First-principles data

DFT (PBE) gives MnP-type FeAs (+2.4% biaxial strain in the (010) plane) a volume of 13.9 Å³ per atom. As measured, unstrained FeAs (Pnma) has a volume of 13.81 Å³/atom (diffraction).

SCAN gives Ba2RuNbO6 [P4/mmm, tetragonal] a computed band gap of 0.00 eV.

SevenNet-0 (machine-learned potential) predicts that SnPb3CGe3 [Cm] has a shear modulus (Hill average) of 7.17 GPa, a Young's modulus (Hill average) of 20.44 GPa, a Poisson's ratio (Hill average) of 0.425, a longitudinal speed of sound in a polycrystal of 2.812 km/s, a transverse speed of sound in a polycrystal of 1.015 km/s and an elastic Debye temperature of 111.8 K.

r2SCAN meta-GGA predicts that VWCrN3 [P3m1, trigonal] (remark: doubtful: the cells may be in different spin or electronic states, so their differences needn't come from the stated change) has a volume of 9.0 Å³ per atom.

DFT (PBEsol) gives SrAl2SnO6 [I-42m, tetragonal] a computed smallest direct gap of 0.963 eV.

PBEsol+D3(BJ) gives Mg4SnZnO6 [P2/m, monoclinic] (at 2 GPa) a mean electron mass of 0.55 electron masses.

MACE-MPA-0 (machine-learned potential) gives MgIr6Ga6 [P6/mmm, hexagonal] a volume of 16.1 Å³ per atom.

revPBE gives In2Ga2AsSb3 [R3m, rhombohedral] an energy of formation of -0.19 eV per atom.

DFT (PBEsol) predicts that 4H-SiC (-1.5% biaxial strain in the (10-10) plane, other dimensions held) has a computed smallest direct gap of 3.210 eV. Measurements on unstrained SiC (cubic, F-43m) find a smallest direct gap of 6.0 eV (300 K).

DFT (PBEsol) gives TaSbO5 [I4mm, tetragonal] (at 5 GPa) a computed band gap of 2.06 eV.

PBE+U gives Sr2CoTl2O6 [Cmce, orthorhombic] a largest spin moment on one atom of 2.390 μB.

DFT (PBE) predicts that Ag2AuIn [Fm-3m, cubic] has an energy of formation of -0.05 eV per atom.

PBE+D3(BJ) predicts that Fe2SSe [P4mm] (remark: doubtful) has an energy of formation of -0.43 eV per atom.

PBE+D3(BJ) predicts that In2Ga2Se3Te [P3m1, trigonal] has an energy of formation of -0.41 eV per atom.

DFT (PBEsol) predicts that a sheet of PbSnI6 (+2.4% biaxial strain in its plane) has an electron affinity of 5.25 eV.

SevenNet-l3i5 (machine-learned potential) gives In4AlN5 [R3m, rhombohedral] an elastic constant C44 of 44.06 GPa, a Poisson's ratio (Hill average) of 0.326, a Vickers hardness (empirical estimate) of 8.038 GPa, a longitudinal speed of sound in a polycrystal of 5.784 km/s, a transverse speed of sound in a polycrystal of 2.941 km/s and an elastic Debye temperature of 397.8 K.

PBE+D3(BJ) gives Ti2CS2 [I4/mmm, tetragonal] a bulk modulus of 67 GPa.

MACE-MPA-0 (machine-learned potential) gives Y2GeSiO7 [Cm, monoclinic] (+1.5% uniaxial strain along [001]) an energy relative to the unstrained cell of 1.032 meV/atom and a uniaxial stress, positive in tension of 1.594 GPa.

PET-OMAD-S (machine-learned potential) predicts that Cd6S3Se2Te [Cm, monoclinic] has a volume of 27.3 Å³ per atom.

PET-OMat-S (machine-learned potential) predicts that Te2P2O9 [Cc, monoclinic] has a volume of 13.9 Å³ per atom. As measured, it has a volume of 13.21 Å³/atom (298 K, diffraction).

SCAN gives ZrGeO4 [P321, trigonal] (at 0.5 GPa) a mean electron mass of 0.63 electron masses.

PBE+D3(BJ) gives W3MoSe6Te2 [Pm, monoclinic] (-2.4% biaxial strain in the (001) plane, other dimensions held) (remark: doubtful) a hole mass (harmonic mean over directions) of 0.596 m_e.

DFT (PBEsol) predicts that alpha-WP2 (-2% biaxial strain in the (100) plane) has a density of states within about 0.2 eV of the Fermi level of 0.296 states/eV per atom, an energy relative to the unstrained cell of 15.41 meV/atom and a mean in-plane stress, positive in tension of -8.598 GPa.

MACE-MPA-0 (machine-learned potential) gives MnCo2Ni3 [C2/m, monoclinic] (remark: without LO-TO splitting) a top optical phonon of 253 cm⁻¹.

DFT (PBE) gives chalcopyrite ZnSiP2 a computed band gap of 1.36 eV. In the lab, it shows a band gap of 2.07 eV (chalcopyrite, 298 K, pseudodirect, possibly indirect).

DFT (PBEsol) gives a sheet of Ta3VSe8 (remark: doubtful) a net moment of 0.04 μB per atom.

DFT (PBEsol) gives Ni [Fm-3m] a net moment of 0.67 μB per atom. As measured, it has a saturation moment per atom of 0.61 μB (fcc, 298 K).

DFT (PBE) predicts that Al2PAs [R3m, rhombohedral] has a mean electron mass of 0.33 electron masses.

DFT (PBEsol) predicts that TiSn2SiO8 [Cmm2, orthorhombic] has a density of 5.774 g/cm³, a mean distance to the nearest neighbour of 1.886 Å, a lattice constant a of 6.463 Å, a lattice constant b of 6.491 Å, a lattice constant c of 6.051 Å and a mean distance from the Ti site to its 6 nearest neighbours of 1.963 Å.

DFT-LDA gives In2PSb [P-4m2, tetragonal] a volume of 29.1 Å³ per atom.

r²SCAN+D3(BJ) gives Zr3Ag3Hg2 [Pmm2, orthorhombic] (remark: doubtful: it includes the strain energy of another functional's geometry) an energy of formation of -0.01 eV per atom.

PET-OMat-S+D3(BJ) (machine-learned potential) gives MnS [Cmc21, orthorhombic] (-1.5% uniaxial strain along [100]) (remark: doubtful) an energy relative to the unstrained cell of 0.572 meV/atom and a uniaxial stress, positive in tension of -0.577 GPa.